First-principles data

Within PBEsol, a neutral S-on-Hg antisite in CdHgZn2S4 (R3m) (32-atom cell) is found to have a mean radial shift ⟨Δr⟩ of the defect's first neighbours (negative if inward) of -0.079 Å and a maximum atomic displacement in the host lattice of 0.718 Å.

Within PBE, carbon replacing nitrogen (site 1 of 4) in Ge₃N₄ (P31c) (1 out of 16) (remark: doubtful: it includes the strain energy of another functional's geometry) is found to have an energy of substitution of 2.5 eV.

Experimentally, NaH (Fm-3m) has a volume of 14.53 Å³/atom (diffraction). NaH (Fm3̄m) was studied in LDA, where its mean atomic volume equals 13 Å^3/atom.

Within PET-OMAD-S (machine-learned potential), a (110)-oriented surface of AlGaRu₂ (P4/mmm) (4.2 Å thick) is found to have a surface energy γ of 2.1 J/m2.

Within PBE, a (0001)-oriented surface of ilmenite-type MgGeO₃ (18.6 Å thick) is found to have an ionization potential of 5.8 eV.

Within PBE, the (110) surface of fluorite-type PtAl2 (Fm-3m) (8.4 Å film) (remark: doubtful) is found to have a near-Fermi-level density of states (DOS, window half-width ≈ 0.2 eV) of 0.446 states/eV per atom.

Within PBEsol, neutral cobalt on the iron site in FeCo (Pm3̄m) (32-atom supercell) is found to have a near-Fermi-level density of states (DOS, window half-width ≈ 0.4 eV) of 0.793 states/eV per atom, a spin polarization ratio near the Fermi energy of -59.14 %, a total spin moment per cell of 69.98 μ_B and a highest spin magnetic moment among all atomic sites of 2.711 μ_B.

Within LDA, Cd₃SSeTe (Cm) (remark: doubtful: it includes the strain energy of another functional's geometry) is found to have an E_form of -0.5 eV atom⁻¹.

A (001)-oriented surface of Zn₂Mg₃O₅ (Immm) (22.5 Å thick) was studied in PBEsol+D3(BJ), where its theoretical bandgap equals 1.4 eV.

CuFeY₃ (P6₃/m) was studied in LDA (VWN), where its total magnetic moment per atom equals 0.0 μ_B/atom.

A neutral oxygen vacancy in t-HfO₂ (O-rich environment, 48 atoms per supercell) was studied in PBE (remark: doubtful: it includes the strain energy of another functional's geometry), where its E_f equals 6.0 eV.

Within PBE, the (001) surface of FeSi-type RuSi (P213) (4.7 Å film) is found to have an average nearest-neighbor distance ⟨d_NN⟩ of 2.394 Å, a film thickness measured between the outermost atomic centers of 3.025 Å and a shortest interatomic contact of 2.391 Å.